K2U2MoO10 (P21/c): calculated and measured properties

Volume: expt.: 17.03 Å³/atom (diffraction) | calculated: r²SCAN 17.49 Å³/atom